TeAsCl, Cl-site O (O_Cl) in a sheet, 1 in 12 | HSE12s | calculated largest gap near EF: 2.040 eV | maximum local spin moment: 0.227 μB
Sr2BN2F [Pnma] | r²SCAN+D4 | calculated largest gap near EF: 3.086 eV | calculated gap between the highest occupied and lowest unoccupied levels: 3.086 eV
In2Ga5As2Sb5 [Imm2], As-site P (P_As), 1 in 4 | HSE12s+SOC | calculated largest gap near EF: 0.223 eV | calculated gap between the highest occupied and lowest unoccupied levels: 0.223 eV
RbGeF2Cl [P21/m] | r2SCAN | calculated largest gap near EF: 4.095 eV | calculated gap between the highest occupied and lowest unoccupied levels: 4.095 eV
calcium tin oxide CaSn2O5 [Cmcm], neutral O-site vacancy (V_O) (3-fold site), 48-atom cell | HLE17 | calculated largest gap near EF: 1.334 eV | calculated gap between the highest occupied and lowest unoccupied levels: 1.334 eV
Ga3Al5P7As [R3m], Ga-site B (B_Ga) (site 1 of 3), 1 in 9 | r2SCAN | calculated largest gap near EF: 1.656 eV | calculated gap between the highest occupied and lowest unoccupied levels: 1.656 eV
orthorhombic ZnSiN2 [Pna21] | r2SCAN | calculated largest gap near EF: 3.872 eV | calculated gap between the highest occupied and lowest unoccupied levels: 3.872 eV
strontium lead titanium oxide SrPb3Ti4O12 [Amm2], neutral O self-interstitial (O_i), 40-atom cell | PBEsol | calculated largest gap near EF: 1.723 eV | calculated gap between the highest occupied and lowest unoccupied levels: 1.723 eV
Mg3Cd3S4Te2 [Pm], neutral Te-site vacancy (V_Te) (site 1 of 2), 48-atom cell | DD-PBE0 | calculated largest gap near EF: 2.348 eV | calculated gap between the highest occupied and lowest unoccupied levels: 2.348 eV
La4MnOSe6 [P6_3mc], Se-site Sb (Sb_Se) (5-fold site), 1 in 12 | HSE06 | calculated largest gap near EF: 1.104 eV | calculated gap between the highest occupied and lowest unoccupied levels: 0.588 eV | total spin moment per cell: 9 μB | maximum local spin moment: 4.418 μB
Sb2Se2Te [R3m], Te-site Si (Si_Te), 1 in 7 | HSE06+D3(BJ) | calculated largest gap near EF: 0.214 eV | calculated gap between the highest occupied and lowest unoccupied levels: 0.214 eV
MgAg2SiTe4 [I-42m], Ag-site Au (Au_Ag), 1 in 8 | PBEsol | calculated largest gap near EF: 0.470 eV | calculated gap between the highest occupied and lowest unoccupied levels: 0.470 eV
wurtzite CdS [P63mc], Te substituting for Cd, 1 in 24 | PBEsol (remark: doubtful) | calculated largest gap near EF: 0.844 eV; vs observed: undoped CdS (hexagonal, P63mc): band gap 2.42 eV
ordered MgSe0.5Te0.5 [P4/mmm], Te-site As (As_Te), 1 in 8 | HSE06 | calculated largest gap near EF: 1.350 eV | calculated gap between the highest occupied and lowest unoccupied levels: 0.000 eV
Cu2ZnSiSSe3 [P1] | B3PW91 | calculated largest gap near EF: 2.035 eV | calculated gap between the highest occupied and lowest unoccupied levels: 2.035 eV
chalcopyrite magnesium silicon phosphide, Si-site Ni (Ni_Si), 1 in 16 | DSH (remark: doubtful) | calculated largest gap near EF: 1.061 eV; vs observed: undoped MgSiP2 (chalcopyrite, I-42d): band gap 2.03 eV (298 K, pseudodirect, E perpendicular to c, photoconductivity)
lanthanum bismuth oxide La3BiO6 [R-3], O-site S (S_O) (site 2 of 2), 1 in 24 | DD-r²SCANH | calculated largest gap near EF: 4.708 eV | calculated gap between the highest occupied and lowest unoccupied levels: 4.708 eV
silver copper indium telluride Ag3CuIn4Te8 [P-4], In-site Tl (Tl_In) (site 2 of 3), 1 in 8 | HSE06 | calculated largest gap near EF: 0.724 eV | calculated gap between the highest occupied and lowest unoccupied levels: 0.724 eV
calcium lanthanum zirconium oxide CaLa2ZrO6 [P2_1/c] | HSE06 | calculated largest gap near EF: 6.180 eV | calculated gap between the highest occupied and lowest unoccupied levels: 6.180 eV
BaSrSiO4 [P2_1/m], neutral Ba-site vacancy (V_Ba), 28-atom cell | r2SCAN | calculated largest gap near EF: 4.871 eV | calculated gap between the highest occupied and lowest unoccupied levels: 0.016 eV
Pt2SSe3, sheet | HSE06 | calculated largest gap near EF: 2.040 eV | calculated gap between the highest occupied and lowest unoccupied levels: 2.040 eV
Y12Sc12ON23 [C2] | LAK | calculated largest gap near EF: 0.712 eV | calculated gap between the highest occupied and lowest unoccupied levels: 0.000 eV
Cd4SSeTe2 [Amm2], neutral Te-on-S antisite, 32-atom cell | PBEsol | calculated largest gap near EF: 0.480 eV | calculated gap between the highest occupied and lowest unoccupied levels: 0.480 eV
SnGe5SeTe5 [P1] | HSE06 | calculated largest gap near EF: 0.706 eV | calculated gap between the highest occupied and lowest unoccupied levels: 0.706 eV
Ga6NP2As3 [C2], neutral As-on-P antisite (As_P) (site 2 of 2), 36-atom cell | r2SCAN | calculated largest gap near EF: 0.696 eV | calculated gap between the highest occupied and lowest unoccupied levels: 0.696 eV
CoC4N2H4Cl2, C-site P (P_C) in a sheet, 1 in 8 | HSE06 (remark: doubtful: the run may have ended in a false, metastable or unconverged electronic or spin state) | calculated largest gap near EF: 1.585 eV | calculated gap between the highest occupied and lowest unoccupied levels: 1.585 eV | total spin moment per cell: 3 μB | maximum local spin moment: 0.988 μB
KBe4As3 [P4/mmm], neutral Be vacancy, 32-atom cell | revTPSS (remark: doubtful) | calculated largest gap near EF: 0.302 eV
In3GaTe3S [Cm], neutral S-site vacancy (V_S), 32-atom cell | HISS | calculated largest gap near EF: 0.334 eV | calculated gap between the highest occupied and lowest unoccupied levels: 0.334 eV
magnesium indium selenide [I-4], Se-site Te (Te_Se), 1 in 20 | evGW@r²SCAN | calculated largest gap near EF: 2.669 eV | calculated gap between the highest occupied and lowest unoccupied levels: 2.669 eV
bismuth orthosilicate [I-43d], Si-site Re (Re_Si), 1 in 6 | HSE06 (remark: doubtful) | calculated largest gap near EF: 2.079 eV; vs observed: undoped Bi4Si3O12 (I-43d): optical gap 4.35 eV (single crystal, transmission cut-off wavelength)
CuCdAlS3 [Cm] | Hartree-Fock | calculated largest gap near EF: 8.983 eV | calculated gap between the highest occupied and lowest unoccupied levels: 8.983 eV
HfTiSi2O8 [Pm] | HSE06 | calculated largest gap near EF: 3.513 eV | calculated gap between the highest occupied and lowest unoccupied levels: 3.513 eV